When monoclinic BaP3 (C2/m) is calculated with DFT (r2SCAN), the volume is 25.2 Å³ per atom.
When rhombohedral Sc5Sb4S (R-3m) is calculated with r2SCAN+rVV10, the volume is 23.5 Å³ per atom.
When hexagonal GaCa6N5 (P63/mcm) is calculated with r2SCAN+rVV10, the volume is 17.1 Å³ per atom.
We ran DFT (r2SCAN) on orthorhombic AlZn3Ba4 (Pmm2) and found that its volume is 35.3 Å³ per atom.
When Na3WN3 (P21/c) (no spin) is calculated with DFT (r2SCAN), the volume is 15.6 Å³ per atom. In the lab, Na3WN3 (Cc) shows a volume of 15.37 Å³/atom (293 K, diffraction).
We ran DFT (r2SCAN) on Ba2CuO2I (P21/m) and found that its volume is 28.5 Å³ per atom. In the lab, it shows a volume of 28.10 Å³/atom (diffraction).
When triclinic Nb6Sr14O29 (P1) is calculated with hybrid DFT (HSE06), the volume is 15.6 Å³ per atom.
We ran DFT (PBEsol) on tetragonal AuLaSb2 (P4/nmm) and found that its volume is 25.3 Å³ per atom. In the lab, it shows a volume of 25.66 Å³/atom (diffraction).
When tetragonal W56Ta8N (I4mm) (treated as non-magnetic) is calculated with DFT (r2SCAN), the volume is 16.0 Å³ per atom.
When beta-manganese dioxide is calculated with B3LYP, the volume is 9.3 Å³ per atom. Experiment gives MnO2 (P42/mnm) a volume of 9.30 Å³/atom (diffraction).
We ran DFT (r2SCAN) on SiTeS (P21/c) and found that its volume is 31.3 Å³ per atom.
We ran r2SCAN+rVV10 on tetragonal BiNi2S (I4/mmm) and found that its volume is 16.7 Å³ per atom.
When monoclinic Bi2Pb5S8 (C2/m) is calculated with DFT (r2SCAN), the volume is 26.8 Å³ per atom.
When cubic SnSi53 (F-43m) is calculated with hybrid DFT (HSE06), the volume is 20.4 Å³ per atom.
We ran r2SCAN+rVV10 on orthorhombic BiSc2Te (Pbcm) and found that its volume is 26.4 Å³ per atom.
We ran DFT (r2SCAN) on orthorhombic IrHoSi (Pnma) and found that its volume is 17.6 Å³ per atom. Measurements on IrHoSi (Pnma) find a volume of 17.53 Å³/atom (diffraction).
We ran DFT (PBEsol) on orthorhombic AlPdZr (Amm2) and found that its volume is 16.8 Å³ per atom.
When orthorhombic lanthanum yttrium oxide (Ibca) is calculated with DFT (r2SCAN), the volume is 16.6 Å³ per atom.
We ran DFT (r2SCAN) on orthorhombic MgCu2SiSeS3 (Pmn21) and found that its volume is 19.4 Å³ per atom.
When Sb2SiTe4 (R3m) is calculated with r2SCAN+rVV10, the volume is 30.4 Å³ per atom.
When tetragonal Fe3MgCa4O8 (P-4) is calculated with r2SCAN+U, the volume is 12.8 Å³ per atom.
When monoclinic TmPb2SbO6 (C2/c) is calculated with DFT (r2SCAN), the volume is 14.1 Å³ per atom.
When Ca16Cr15NbO48 (P-1) is calculated with r2SCAN+U, the volume is 10.6 Å³ per atom.
When thulium aluminum garnet (Tm3Al5O12) is calculated with DFT (r2SCAN), the volume is 10.5 Å³ per atom.
We ran r2SCAN+rVV10 on orthorhombic PtZr3C (Cmcm) and found that its volume is 17.6 Å³ per atom.
We ran DFT (r2SCAN) on tetragonal NaLuS2O8 (I-4) and found that its volume is 10.7 Å³ per atom.
When tetragonal ZnCo4 (I4/m) is calculated with DFT (r2SCAN), the volume is 11.4 Å³ per atom.
When orthorhombic CaAlO4B (Ccc2) is calculated with DFT (r2SCAN), the volume is 12.9 Å³ per atom. In the lab, CaAlO4B (Ccc2) shows a volume of 12.89 Å³/atom (diffraction).
When spinel cadmium indium sulfide is calculated with DFT (r2SCAN), the volume is 23.2 Å³ per atom. Experimentally, it has a volume of 22.48 Å³/atom (diffraction).
We ran DFT (r2SCAN) on orthorhombic K2N2O5 (Ima2) and found that its volume is 15.3 Å³ per atom.
When rhombohedral BiRbTe2 (R-3m) is calculated with DFT (r2SCAN), the volume is 39.2 Å³ per atom.
When triclinic Ti5Pb5O14 (P1) is calculated with r2SCAN+U, the volume is 14.0 Å³ per atom.